[r²SCAN+D3(BJ)] RbCdYBr5Cl [P1], +1% uniaxial strain along [001]: orientationally averaged electronic relative permittivity ε_r,∞ = 2.856, directionally averaged long-wavelength refractive index = 1.690
[HSE06] SrIrZn2 [R3m], -1.5% biaxial strain in the (0001) plane: calculated energy gap = 0.00 eV
[PBEsol] HfZrNbN3 [P-6m2]: intrinsic resistivity at 300 K = 40.5 μΩ-cm
[PBEsol] CaPdF6 [Fm-3m]: ε_s = 4.8
[PBEsol] MgScV2N [P4/mmm]: bulk modulus = 151 GPa
[PET-OMat-S (machine-learned potential)] LaYCu2 [Fm-3m]: lowest ω_opt(Γ) (< 0 if imaginary) = 67.83 1/cm
[HISS+SOC] Rh2GaB2 [I4/mmm]: atomic volume = 10.8 Å^3/atom
[PBEsol] LuScNb2O8 [Cm]: bulk modulus = 157 GPa
[PBEsol] delafossite CuInO2 [R-3m], -1.5% uniaxial strain along [11-20] (remark: without LO-TO splitting): maximum zone-center phonon frequency (no LO-TO splitting) = 658 1/cm [measured: unstrained CuInO2 (3-layer polytype, R-3m): highest zone-centre phonon 678 cm⁻¹ (powder, Raman)]
[r2SCAN] CuNiIn3 [P3m1]: crystal density = 8.495 g/cc, mean nearest-neighbour (NN) spacing = 2.633 Å, cell length a = 4.465 Å, cell parameter along the c axis = 5.285 Å, average distance from the Cu site to its 11 nearest neighbors = 2.804 Å
[GFN1-xTB (tight binding)] AlB3N4 [P-4m2], +3.6% biaxial strain in the (001) plane, other dimensions held: strain energy = 36.47 meV per atom, avg. in-plane stress (+ = tension) = 20.95 GPa
[r2SCAN] ordered Mg0.5Zn0.5Y [P4/mmm]: formation enthalpy = -0.26 eV per atom
[PBEsol] LuNi4In [F-43m]: lowest ω_opt(Γ) (< 0 if imaginary) = 118.1 1/cm
[PBEsol] TaMo3CN3 [P3m1]: atomic volume = 12.1 Å^3/atom
[MS-B86bl] Pb4S2SeTe [I-4m2] (remark: doubtful: the gap is so narrow that the bands may be inverted): electron effective mass m* = 0.16 m_0
[r2SCAN] Cs2AuBr [P4/mmm], on the lattice of Cs2AuCl: calculated minimum direct band gap = 3.080 eV
[r2SCAN] SrCaAuCu [Amm2]: λ = 0.259, electron mean free path at 300 K = 11.14 nm
[rev-vdW-DF2] NbRh2Zn [Fm-3m]: calculated energy gap = 0.00 eV
[PBEsol] Li3CuCl4 [R3m]: formation enthalpy = -1.50 eV per atom
[r²SCANh] Fr2NbSeCl5 [I4mm], -1.5% uniaxial strain along [001]: calculated minimum direct band gap = 2.675 eV
[AM05] Cd3PFI2 [Pm]: formation enthalpy = -0.69 eV per atom
[AM05] InSb [Cmcm], +3.6% biaxial strain in the (010) plane: density of states within about 0.4 eV of the Fermi energy = 0.455 states/eV per atom
[r²SCAN+rVV10] BeSe [P-3m1]: calculated energy gap = 3.41 eV [measured: BeSe (F-43m): band gap 4.2 eV]
[r2SCAN] Mg3Cu2Ag3 [P-62m], on the lattice of Mg3Pd2Ag3: mean nearest-neighbour (NN) spacing = 2.736 Å, average distance from the Cu site to its 11 nearest neighbors = 2.774 Å
[mBEEF] HgPb3S3Se [Pmmm]: atomic volume = 26.1 Å^3/atom
[MACE-MPA-0 (machine-learned potential)] Ba2TeSe2S [P1]: Debye temperature from elastic constants = 136.6 K
[r2SCAN] ThTeF2 [Pmmn], -1.6% uniaxial strain along [001]: atomic volume = 19.4 Å^3/atom
[r2SCAN] Co3Al [Fm-3m] (remark: without LO-TO splitting): maximum zone-center phonon frequency (no LO-TO splitting) = 361 1/cm
[PBEsol+U] 15R-zinc(II) sulfide: calculated energy gap = 2.54 eV [measured: ZnS (zincblende, F-43m): band gap 3.7 eV (300 K)]
[r2SCAN] 4H hexagonal elemental silver, +2% biaxial strain in the (0001) plane: cell length a = 2.968 Å, cell parameter along the c axis = 9.301 Å, crystal density = 10.10 g/cc, mean nearest-neighbour (NN) spacing = 2.888 Å, shortest Ag nearest-neighbour distance = 2.888 Å, longest Ag–neighbour distance in the first coordination sphere = 2.968 Å [measured: unstrained Ag (Fm-3m): density 10.5 g/cm³ (pure); unstrained Ag (P63/mmc): a = 2.886, c = 10 Å (diffraction)]
[PBEsol] Na3SeO4H [P-43m] (remark: without LO-TO splitting): maximum zone-center phonon frequency (no LO-TO splitting) = 815 1/cm
[r2SCAN] barium indate [P21/c] (remark: without LO-TO splitting): maximum zone-center phonon frequency (no LO-TO splitting) = 826 1/cm